{"formula": "Ti5W", "sg": "P6/mmm", "xc": "HSE06", "theoretical energy band gap [eV]": 0.00}
{"formula": "C2F6Se", "sg": "P21/m", "case": "at 4.5 GPa", "xc": "r²SCAN0", "theoretical energy band gap [eV]": 5.36}
{"formula": "C4H10Cl2N10Zn", "sg": "C2/c", "xc": "MS1", "theoretical energy band gap [eV]": 4.84}
{"formula": "C2H8ClN", "sg": "C2/m", "xc": "HSE06+D3", "theoretical energy band gap [eV]": 6.83}
{"formula": "cubic zinc dioxide", "case": "+1% uniaxial strain along [110]", "experiment": "ZnO2 (Pa-3): band gap = 4.6 eV (nanostructure, optical absorption)", "xc": "HSE06", "theoretical energy band gap [eV]": 4.35}
{"formula": "Fe6In2SnPb3", "sg": "Imm2", "case": "at 3 GPa", "xc": "optB86b-vdW", "remark": "not the ground state", "theoretical energy band gap [eV]": 0.00}
{"formula": "Ni2Mo3O8", "sg": "P63mc", "case": "-1% biaxial strain in the (0001) plane", "experiment": "unstrained Ni2Mo3O8 (polar hexagonal A2Mo3O8 (kamiokite type), P63mc): band gap = 1.7 eV (single crystal, optical transmittance)", "xc": "PBEsol+DMFT", "remark": "doubtful: a label or description may not fit the structure that was computed", "theoretical energy band gap [eV]": 0.71}
{"formula": "TiMo2S2Se4", "sg": "P3m1", "case": "-3% uniaxial strain along [1-100], other dimensions held", "xc": "HSE06+D3(BJ)", "theoretical energy band gap [eV]": 0.00}
{"formula": "TiCrPd4", "sg": "C2/m", "xc": "AM05", "remark": "not the ground state", "theoretical energy band gap [eV]": 0.00}
{"formula": "Os4IrCoSi2", "sg": "P-4m2", "xc": "LDA", "theoretical energy band gap [eV]": 0.00}
{"formula": "ordered InSbS1.5Te1.5", "sg": "P2/m", "case": "+2.4% shear strain between [100] and [010]", "xc": "r²SCAN+D3(BJ)", "theoretical energy band gap [eV]": 0.00}
{"formula": "BeZn3Se4", "sg": "P-43m", "case": "-3% uniaxial strain along [001]", "xc": "PBEsol", "theoretical energy band gap [eV]": 1.79}
{"formula": "ordered Si0.5Ge1.5N2O", "sg": "P1", "case": "+4.5% biaxial strain in the (001) plane, other dimensions held", "xc": "GW (G0W0 from HSE06)", "theoretical energy band gap [eV]": 5.11}
{"formula": "epsilon-dititanium nitride", "xc": "MVS", "theoretical energy band gap [eV]": 0.00}
{"formula": "Fe3Co4Si2", "sg": "P-3m1", "xc": "HISS", "theoretical energy band gap [eV]": 0.00}
{"formula": "VNi2Te6", "sg": "C2/m", "xc": "LDA", "theoretical energy band gap [eV]": 0.00}
{"formula": "CeNF", "sg": "R-3m", "xc": "sX-LDA", "theoretical energy band gap [eV]": 2.26}
{"formula": "ordered SnS0.75Te0.25", "sg": "Amm2", "case": "+1.6% biaxial strain in the (100) plane", "xc": "HSE06", "theoretical energy band gap [eV]": 0.17}
{"formula": "potassium metaniobate", "sg": "P4mm", "case": "+1.8% shear strain between [110] and [001]", "xc": "GW (G0W0 from r²SCAN)", "theoretical energy band gap [eV]": 3.43}
{"formula": "ThCr2Si2-type ScCo2Si2", "xc": "LDA", "theoretical energy band gap [eV]": 0.00}
{"formula": "MgNb2Pt9", "sg": "P4/mmm", "xc": "HISS", "theoretical energy band gap [eV]": 0.00}
{"formula": "BaMoWO6", "sg": "P-31m", "xc": "HSE06", "theoretical energy band gap [eV]": 0.00}
{"formula": "Ag4In4Se5S3", "sg": "P1", "case": "-2% biaxial strain in the (001) plane", "xc": "mBEEF", "theoretical energy band gap [eV]": 0.88}
{"formula": "ordered Bi2Se1.5Te1.5", "sg": "R3m", "case": "+2.4% uniaxial strain along [11-20], other dimensions held", "xc": "HSE06+D3", "theoretical energy band gap [eV]": 0.63}